{"formula": "intermetallic TaMoRhCo", "sg": "Pmmm, No. 47", "case": "at p = 7.5 GPa", "xc": "r2SCAN", "average DOS within approximately ±0.2 eV of the Fermi level [states/eV per atom]": 0.797, "mean carrier speed at the Fermi energy [10⁵ m/s]": 5.119}
{"formula": "GeSb2S4", "sg": "R-3m, No. 166", "xc": "LDA", "average DOS within approximately ±0.2 eV of the Fermi level [states/eV per atom]": 0.405}
{"formula": "zirconium carbide (ZrC)", "sg": "Fm-3m, No. 225", "case": "fixed TaC cell", "xc": "PBE", "average DOS within approximately ±0.2 eV of the Fermi level [states/eV per atom]": 0.136, "G_H [GPa]": 224.4, "isotropic Young's modulus in the Voigt–Reuss–Hill (VRH) scheme [GPa]": 564.0, "elastic constant C12 [GPa]": 169.4, "elastic constant C44 [GPa]": 174.7, "Poisson's ratio (Voigt–Reuss–Hill average)": 0.256, "observed": "unstrained ZrC (B1, Fm-3m): Young's modulus = 400 GPa; unstrained ZrC (Fm-3m): shear modulus = 162 GPa, C12 = 100 GPa (roughly, at room temperature, from phonon dispersion curves), C44 = 160 GPa (roughly, at room temperature, from phonon dispersion curves); unstrained ZrC (face-centred cubic, Fm-3m): Poisson's ratio = 0.2"}
{"formula": "tin germanide (Sn4Ge3)", "sg": "C2/m, No. 12", "case": "at p = 8 GPa", "xc": "PBE", "average DOS within approximately ±0.2 eV of the Fermi level [states/eV per atom]": 0.453}
{"formula": "Ti2NbTa2C5", "sg": "R3m", "xc": "AM05", "average DOS within approximately ±0.2 eV of the Fermi level [states/eV per atom]": 0.308}
{"formula": "SnReSe2Te2", "sg": "Pm", "case": "at 3 GPa", "xc": "r2SCAN", "average DOS within approximately ±0.2 eV of the Fermi level [states/eV per atom]": 0.413}
{"formula": "ordered Ru3Ge0.5Si0.5", "sg": "P4/mmm, No. 123", "xc": "LDA", "average DOS within approximately ±0.2 eV of the Fermi level [states/eV per atom]": 1.737, "largest on-site spin moment [Bohr magnetons]": 0.000}
{"formula": "ZrSi3C2Ge2", "sg": "P3m1, No. 156", "xc": "PBE", "remark": "doubtful", "average DOS within approximately ±0.2 eV of the Fermi level [states/eV per atom]": 0.119}
{"formula": "Ta2Ag", "sg": "I4/mcm", "case": "on the lattice of Ta2Ni", "xc": "PBE", "average DOS within approximately ±0.2 eV of the Fermi level [states/eV per atom]": 0.632}
{"formula": "Ge2SiC", "sg": "P-4m2, No. 115", "xc": "optB86b-vdW", "average DOS within approximately ±0.2 eV of the Fermi level [states/eV per atom]": 0.063}
{"formula": "SnVS3Se", "sg": "P3m1", "xc": "PBE+D3(BJ)", "average DOS within approximately ±0.2 eV of the Fermi level [states/eV per atom]": 0.544, "spin polarisation in the vicinity of the Fermi level [%]": -31.86, "largest on-site spin moment [Bohr magnetons]": 0.285}
{"formula": "intermetallic CuZr", "sg": "Pm-3m, No. 221", "case": "uniaxial [110] strain of -0.5%", "xc": "LAK", "average DOS within approximately ±0.2 eV of the Fermi level [states/eV per atom]": 1.458, "mean carrier speed at the Fermi energy [10⁵ m/s]": 2.738}